Calculated properties

[PBEsol] rutile zinc(II) fluoride: electron effective mass = 0.42 m₀
[GW (G0W0 from PBE)] Ga2AlN3 (P3m1): calculated minimum direct band gap = 3.382 eV [experiment: Ga2AlN3 (alloy, P63mc): band gap = 4.09 eV (film, photoluminescence peak)]
[WC] ordered Mg0.5Zn0.5O (P4/mmm), +3% biaxial strain in the (001) plane: mean atomic volume = 9.9 Å3/atom
[PBE] CdBrI, freestanding sheet, +1.6% biaxial strain in its plane (remark: doubtful): EA = 4.20 eV
[SevenNet-0 (machine-learned potential)] BaCrSb2 (I4/mmm), -2.25% uniaxial strain along [001]: E_strained − E_unstrained = 1.619 meV/atom, uniaxial tensile stress (negative in compression) = -0.797 GPa
[MACE-MPA-0 (machine-learned potential)] ordered Sn0.25Ge0.5Si0.25O2 (C2/m): bulk modulus B0 = 212 GPa
[AM05] tetragonal caesium superoxide, +2% biaxial strain in the (001) plane: mean atomic volume = 24.3 Å3/atom [experiment: unstrained CsO2 (I4/mmm): volume = 24.55 Å³/atom (diffraction)]
[PET-MAD-S 1.6 (machine-learned potential)] Zr4HgGeC2 (P-6m2): bulk modulus B0 = 115 GPa
[rev-vdW-DF2] Heusler Ru2FeSn: calculated Eg = 0.00 eV
[r2SCAN] TiTaAl4 (Amm2) (remark: doubtful: it includes the strain energy of another functional's geometry): ΔEf = -0.38 eV per atom
[PBEsol] TiTaCu6 (Pmm2): ΔEf = -0.01 eV per atom
[PBEsol] TiTaC2 (Pmmn), +1.5% shear strain between [001] and [100]: lowest optical phonon frequency at Γ (imaginary shown as negative) = 130.8 cm⁻¹
[MACE-MPA-0+D3(BJ) (machine-learned potential)] HgTe (P3221): c44 = 18.31 GPa, polycrystalline Poisson's ratio ν (Hill average) = 0.308, longitudinal wave velocity of the polycrystalline aggregate = 2.377 km s⁻¹, aggregate shear-wave velocity VS = 1.253 km s⁻¹, Debye temperature ΘD from the average sound velocity = 133.1 K [experiment: HgTe (F-43m): Poisson's ratio = 0.35 (290 K, Hill average from single-crystal stiffnesses), longitudinal speed of sound = 2.76 km/s (298 K); HgTe (zincblende, F-43m): Debye temperature = 148 K (calorimetric, low-temperature limit)]
[PBE] CePbAl2O6 (R32), -2.4% biaxial strain in the (0001) plane: mean atomic volume = 10.7 Å3/atom
[PBE] TaWAl10 (P312), +2.4% uniaxial strain along [11-20] (remark: doubtful): D(E) averaged from about 0.4 eV below to about 0.4 eV above EF = 0.303 states/eV per atom
[RPBE] ordered Sn0.5Si0.5O2 (F-43m), at 2 GPa (remark: doubtful): directional harmonic mean hole mass ⟨1/mh*⟩⁻¹ = 2.574 m₀
[HSE06] CuAlF2Cl2 (P4mm): calculated minimum direct band gap = 2.436 eV
[r2SCAN] ordered Cd0.25Zn0.75S (P3m1), +2.4% uniaxial strain along [1-100]: directional harmonic mean hole mass ⟨1/mh*⟩⁻¹ = 0.542 m₀, E_strained − E_unstrained = 2.974 meV/atom, uniaxial tensile stress (negative in compression) = 1.912 GPa
[PBE] AgInSn (Cm), +1% biaxial strain in the (010) plane: mean atomic volume = 24.0 Å3/atom
[PBE] GeSb2Se4 (I-4m2): mean atomic volume = 26.6 Å3/atom
[MACE-MPA-0 (machine-learned potential)] Ta2Ru2CN3 (P3m1): ΔEf = -0.21 eV per atom
[r2SCAN] Pb3HfZr2O9 (Cmmm): density = 8.727 g/cm3, mean nearest-neighbour distance = 2.194 angstrom, a = 5.863 angstrom, unit cell dimension b = 17.69 angstrom, cell parameter along the c axis = 4.134 angstrom, mean Zr-site bond distance (CN = 6) = 2.081 angstrom
[PBE] ordered AlW0.5Mo0.5 (C2/m), +2% biaxial strain in the (001) plane: D(E) averaged from about 0.2 eV below to about 0.2 eV above EF = 0.525 states/eV per atom, average band velocity magnitude at EF = 6.057 10⁵ m/s
[PBEsol] ordered Ba1.5Sr0.5ZrPbO6 (I4mm): density = 7.148 g/cm3, mean nearest-neighbour distance = 2.243 angstrom, a = 5.966 angstrom, cell parameter along the c axis = 16.82 angstrom, mean Pb-site bond distance (CN = 6) = 2.125 angstrom
[PBE] SrPbTi2O6 (I-42m): mean atomic volume = 12.3 Å3/atom
[PBE0@PBE] KMgAs (P4/nmm): calculated Eg = 2.58 eV
[GFN1-xTB (tight binding)] PbSi5N8 (I-4): Debye temperature ΘD from the average sound velocity = 612.8 K
[PBE] antifluorite dilithium telluride, +0.75% uniaxial strain along [001]: lowest optical phonon frequency at Γ (imaginary shown as negative) = 244.7 cm⁻¹
[LDA] ordered SnTe0.25S0.75Se (P3m1) (remark: doubtful: it includes the strain energy of another functional's geometry): ΔEf = -0.38 eV per atom
[PBE] CrFeB (Fmmm): D(E) averaged from about 0.4 eV below to about 0.4 eV above EF = 0.892 states/eV per atom, maximum atom-resolved spin moment = 1.108 Bohr magnetons
[r2SCAN] NiFeTiO5 (Amm2): D(E) averaged from about 0.4 eV below to about 0.4 eV above EF = 0.299 states/eV per atom, maximum atom-resolved spin moment = 3.356 Bohr magnetons
[PBE] AuInO3 (C2/c): ΔEf = -0.79 eV per atom